DFT results

PBE+U predicts that AgNiPO4 (Pnma) has a magnetization M of 0.00 μB/atom.

DFT (PBE) predicts that HfTi2SnS8 (C2/m) has an E_form of -1.07 eV atom⁻¹.

SevenNet-l3i5+D3(BJ) (machine-learned potential) predicts that Cs2AgGaCl6 (P-3m1) (+0.8% uniaxial strain along [0001]) has a V/N of 29.2 Å3/atom.

PBEsol+D3 predicts that SrBiO2I (Cmcm) (-1% strain applied along the [100] axis) has a V/N of 21.9 Å3/atom. As measured, unstrained SrBiO2I (Cmcm) has a volume of 22.80 Å³/atom (diffraction).

DFT (PBE) gives ZnSiO3 (C2/m) (+1% strain applied along the [010] axis) a m_e* of 0.31 m_e.

SCAN gives Pt2PdNiGe4 (Pm) (remark: doubtful: it includes the strain energy of another functional's geometry) an E_form of -0.52 eV atom⁻¹.

PBE+D3(BJ) gives In2B4N3P3 (Amm2) an E_form of 0.15 eV atom⁻¹.

PBE+U gives RbK7Co2O6 (C2/m) a V/N of 22.1 Å3/atom.

DFT (PBE) gives NaYSe2 (R-3m) (lattice parameters set to NaYS2 values) a calculated direct band gap of 2.546 eV.

r2SCAN meta-GGA predicts that ZrTaC2 (R-3m) (remark: doubtful: it includes the strain energy of another functional's geometry) has an energy relative to the ordered P-3m1 structure of -40.89 meV per atom.

DFT-LDA gives In2Ga2Se3Te (Cm) an E_form of -0.45 eV atom⁻¹.

DFT (PBE) gives SrBaZr2O6 (P4/mmm) a V/N of 14.9 Å3/atom.

DFT (PBEsol) gives a sheet of TaSnSe4 (+4.8% biaxial strain in its plane) a DOS near E_F (about ±0.2 eV) of 0.299 states/eV per atom, an energy difference ΔE with respect to the unstrained lattice of 38.66 meV per atom and a mean normal membrane stress (tension positive) of 2.975 N/m.

PET-OMat-S (machine-learned potential) predicts that InAl2P2As (I-4m2) has an E_form of -0.44 eV atom⁻¹.

PET-OMat-S (machine-learned potential) predicts that PdNi (P-3m1) has an E_form of 0.08 eV atom⁻¹.

PBE+U predicts that Sn2FeWO6 (C2/m) has an E_form of -1.77 eV atom⁻¹.

DFT (PBEsol) predicts that a 2D sheet of TeMoO6 (remark: doubtful) has a conduction band minimum below the vacuum level of 7.98 eV.

DFT (PBEsol) gives a 2D sheet of ordered AlSe0.5S0.5 (in-plane strain: +3%, biaxial) a valence band maximum below the vacuum level of 5.88 eV.

r2SCAN meta-GGA gives NaI (Fm-3m) a V/N of 33.8 Å3/atom. Experiment gives it a volume of 33.90 Å³/atom (diffraction).

PET-OMAD-S (machine-learned potential) gives Ti2ZnN2 (P4mm) a min. optical phonon freq. at Γ (imag. as negative) of 54.74 cm-1.

TPSS predicts that MnRhIn2 (Fm-3m) (at 3 GPa) has a DOS near E_F (about ±0.2 eV) of 0.656 states/eV per atom, a mean Fermi velocity ⟨v_F⟩ of 4.201 10⁵ m/s, a spin polarization near the Fermi level of -40.41 % and a maximum local spin moment of 3.615 μB.

DFT (PBE) predicts that MgSnAs2 (R3m) has a cell parameter a of 4.341 Å, a c lattice constant of 21.07 Å, a calculated density of 4.242 g/cm³, an average nearest-neighbor distance of 2.615 Å, a minimum distance from Sn to its nearest neighbors of 2.573 Å and a maximum distance from Sn to its first-shell neighbors of 2.755 Å.

r2SCAN meta-GGA predicts that Ga4NP3 (P-4m2) (+6.75% [100]/[001] shear strain) (remark: without LO-TO splitting) has a highest optical phonon frequency at Γ of 487 cm-1.

HSE06 hybrid DFT predicts that CoNiSi (F-43m) has a magnetization M of 0.75 μB/atom.

revPBE gives V3PdCu3In (P4mm) an E_form of 0.03 eV atom⁻¹.

PW91 gives Al2AsSb (R3m) a reciprocal of the direction-averaged inverse hole effective mass of 0.203 m_e.

r2SCAN meta-GGA gives Ti2InN MAX phase a cell parameter a of 3.073 Å, a c lattice constant of 14.04 Å, a calculated density of 6.496 g/cm³, an average nearest-neighbor distance of 2.318 Å, a minimum distance from Ti to its nearest neighbors of 2.099 Å and a maximum distance from Ti to its first-shell neighbors of 2.099 Å. When it is measured, a = 3.07, c = 13.97 Å (hexagonal) and the density is 6.54 g/cm³ (theoretical density from lattice parameters).

PET-MAD-S 1.6+D3(BJ) (machine-learned potential) gives rock-salt SrS (Fm-3m) a longitudinal sound speed in the polycrystalline material of 5.306 km/s, a transverse sound velocity v_t of the polycrystalline aggregate of 3.146 km/s and a θ_D from elastic constants of 344.8 K.

DFT (PBEsol) gives MoPt2 (Immm) (+2.4% biaxial strain in the (001) plane) a DOS near E_F (about ±0.2 eV) of 0.682 states/eV per atom and a mean Fermi velocity ⟨v_F⟩ of 4.852 10⁵ m/s.

DFT (PBEsol) predicts that Fe3Co5 (Amm2) (-2.4% isotropic strain within the (001) plane) has a maximum distance from Fe to its first-shell neighbors of 2.538 Å and an ε_⊥ (normal to the (001) plane) of 2.664 %.

DFT (PBEsol) predicts that Fe6PtNi (P4/mmm) (-2% biaxial strain in the (001) plane) has a magnetization M of 2.09 μB/atom.

DFT (PBE) gives Mn2GaAl2Ge (P4mm) (-0.8% isotropic strain within the (001) plane) a DOS near E_F (about ±0.2 eV) of 0.289 states/eV per atom, a spin polarization near the Fermi level of -4.64 %, a maximum local spin moment of 2.005 μB, an energy difference ΔE with respect to the unstrained lattice of 1.465 meV per atom and a mean in-plane normal stress in the tension-positive convention of -1.967 GPa.